When rhombohedral dititanium nitride (Ti₂N) (space group R-3m) (at a pressure of 8 GPa) is calculated with PBEsol, the density of states within about 0.2 eV of the Fermi level is 0.768 states/eV per atom and the mean Fermi velocity is 3.138 10⁵ m/s.

We ran G0W0+BSE on cubic Cs₂KCuF₆ (space group Fm-3m) and found that its binding energy of the lowest direct exciton is 4.912 eV and its energy of the lowest bright exciton is 4.691 eV.

We ran HSE06 on hexagonal HfCuSn (space group P6₃mc) and found that its energy of formation is -0.3 eV per atom.

When tetragonal cadmium diarsenide (CdAs₂) (space group I4₁22) (-3% equibiaxial strain in (110)) is calculated with PET-OMat-S (machine-learned potential), the volume is 26 Å³ per atom.

When orthorhombic ordered In₀.₅Al₀.₅BP₂ (space group Pmm2) is calculated with LDA, the lowest optical phonon at the zone centre (negative if imaginary) is 82.77 cm⁻¹.

When cubic ZrZnCuIn (space group F-43m) is calculated with PBEsol, the energy of formation is -0.2 eV per atom.

When delafossite copper(I) aluminate (space group R-3m) (+1% [0001] uniaxial strain) is calculated with HSE06, the theoretical band gap is 3.4 eV.

We ran SevenNet-l3i5 (machine-learned potential) on monoclinic Ti₈ZnPt₃ (space group C2/m) and found that its bulk modulus is 154 GPa.

When Ti2FeIr2PtAl2 (space group P-4m2) is calculated with HSE06, the theoretical band gap is 0.0 eV.

We ran LDA on orthorhombic Zn₃Se₂Te (space group C222) and found that its theoretical band gap is 0.8 eV.

We ran PET-OMat-S+D3(BJ) (machine-learned potential) on rhombohedral ordered Cd₀.₆Mg₀.₄Se (space group R3m) ([1-100]–[11-20] shear strain: +2.4%) and found that its energy relative to the unstrained cell is 0.852 meV/atom and its shear stress is 0.406 GPa.

When Cd3HgS2Se2 (space group R3m) (+1% biaxial strain in the (10-10) plane) is calculated with PBEsol, the volume is 27 Å³ per atom.

When Ba2NBr (space group R-3m) is calculated with PBEsol (remark: without LO-TO splitting), the top optical phonon is 348 cm⁻¹.

When rhombohedral Lu₂Ru₃Pt (space group R-3m) is calculated with HSE06, the energy of formation is -0.6 eV per atom.

When rhombohedral ordered Mg₀.₄Cd₀.₆S₀.₂Se₀.₈ (space group R3m) (-1.5% equibiaxial strain in (0001)) is calculated with PET-MAD-S 1.6 (machine-learned potential), the volume is 27 Å³ per atom.

We ran BEEF-vdW on trigonal ordered GeS₀.₅SeTe₀.₅ (space group P3m1) and found that its volume is 25 Å³ per atom.

When monoclinic Sr₄AsSbBr₂ (space group P2/m) is calculated with PBEsol (remark: without LO-TO splitting), the top optical phonon is 156 cm⁻¹.

We ran r²SCAN+rVV10+SOC on trigonal ordered PbHg₂S₀.₅Te₂.₅ (space group P3m1) and found that its volume is 36 Å³ per atom.

When tetragonal CaNiRuGe₂ (space group I-4m2) is calculated with r2SCAN, the density of states within about 0.4 eV of the Fermi level is 0.399 states/eV per atom.

When TiPt8 (space group I4/mmm) is calculated with r²SCAN+SOC, the volume is 15 Å³ per atom. As measured, it has a volume of 14.96 Å³/atom (diffraction).

When monoclinic bismuth sulfide iodide (BiSI) (space group P2₁/m) is calculated with MACE-MPA-0+D3(BJ) (machine-learned potential) (remark: doubtful: it relaxed to a cell whose proportions differ from the given one's by over 8%), the lowest optical phonon at the zone centre (negative if imaginary) is 42.85 cm⁻¹.

When AlBN2 (space group Pm) (at 5 GPa) is calculated with r²SCAN+rVV10 (remark: without LO-TO splitting), the top optical phonon is 1394 cm⁻¹.

When cubic CaLaAg₂ (space group Fm-3m) is calculated with HSE06, the energy of formation is -0.3 eV per atom.

When rhombohedral BaErB₂O₆ (space group R-3) is calculated with SevenNet-0 (machine-learned potential), the shear modulus (Hill average) is 22.46 GPa, the Young's modulus (Hill average) is 60.34 GPa, the elastic constant C11 is 129.1 GPa, the elastic constant C12 is 59.06 GPa, the elastic constant C13 is 48.76 GPa and the elastic constant C33 is 60.79 GPa.